{"compound": "dimagnesium silicide", "space_group": "Fm3̄m", "method": "HSE06", "computed energy band gap [eV]": 0.56, "expt.": "band gap 0.77 eV (extrapolated to 0 K)"}
{"compound": "ordered GeSe₀.₅S₀.₅", "space_group": "R3m", "method": "r2SCANh", "computed energy band gap [eV]": 1.74, "expt.": "GeSe0.5S0.5 (alloy, Pnma): band gap 1.38 eV (polarised absorption and photoreflectance)"}
{"compound": "Se9S", "space_group": "P3121", "method": "r2SCAN+rVV10", "computed energy band gap [eV]": 1.17}
{"compound": "cinnabar-type mercury(II) selenide", "space_group": "P3₂21", "method": "r2SCAN+rVV10", "computed energy band gap [eV]": 1.03, "expt.": "HgSe (F-43m): band gap 0.0 eV (zero-gap material)"}
{"compound": "ferroelectric perovskite cadmium metatitanate", "space_group": "Pna2₁", "method": "r2SCAN", "computed energy band gap [eV]": 2.86, "expt.": "CdTiO3 (phase not stated): band gap 2.8 eV"}
{"compound": "Sc₂SnTe₄", "space_group": "Pnma", "method": "HSE06", "computed energy band gap [eV]": 1.12}
{"compound": "IrPtP₄", "space_group": "Pbca", "method": "HSE06", "computed energy band gap [eV]": 1.28}
{"compound": "Zr₃Al₃C₅", "space_group": "P6₃/mmc", "method": "r2SCAN+rVV10", "computed energy band gap [eV]": 0.00, "expt.": "band gap 0 eV (metallic, no gap)"}